First-principles data

[vdW-DF2] AgAl4 (R-3m), (10-11) surface, 10.0 Å film (remark: doubtful: it includes the strain energy of another functional's geometry): surface energy = 0.60 J/m²
[HSE06@PBE] InGaN2 (P3m1), (11-20) surface, 10.1 Å film: electron affinity = 4.44 eV
[TPSS] TiO2(001) surface (Pnma, #62), 13.5 Å thin film (remark: doubtful: it includes the strain energy of another functional's geometry): surface energy = 0.68 J/m²; vs expt.: TiO2 (rutile, P42/mnm): mean surface energy 2.2 J/m² (anhydrous surface)
[SCAN] ordered Sr0.75Ca0.25Si2 (C222, #21) (remark: doubtful: it includes the strain energy of another functional's geometry): formation energy = -0.37 eV per atom
[GFN1-xTB (tight binding)] ordered Ga0.75Al0.25N (Pm, #6): volume = 12.8 Å³ per atom
[r2SCAN+D3(BJ)] Th2SeS5 (Pm), sheet, 1 layer: calculated smallest direct gap = 2.482 eV
[r2SCAN] Zr4S5O3 (Pm, #6): hole mass (harmonic mean over directions) = 0.687 m_e
[LDA] ordered Ge0.8Si0.2(100) surface (C2/m, #12), H-terminated 5.7 Å slab: calculated smallest direct gap = 1.741 eV; vs expt.: Ge0.8Si0.2 (hexagonal (lonsdaleite, 2H) random alloy, P63/mmc): band gap 0.57 eV (nanostructure, 4 K, photoluminescence)
[MACE-MPA-0 (machine-learned potential)] Y2Se3, neutral vacant Se site (6-fold site) in a sheet, 35-atom cell, Y-rich growth conditions: formation energy = 1.08 eV
[PET-OMat-S (machine-learned potential)] ordered WGe0.25Si1.75 (Amm2, #38), Ga at the Si position (site 3 of 5), substitution level 1/14: substitution energy = 0.57 eV
[HSE06@PBE] Ga2O3, slab model of the (100) surface, slab thickness of about 12 Å: calculated band gap = 3.97 eV
[PBEsol+D3(BJ)+SOC] 4H-SnS2 (remark: doubtful: it includes the strain energy of another functional's geometry): formation energy = -0.60 eV per atom; vs expt.: SnS2 (P-3m1): formation enthalpy -154 kJ/mol (298 K)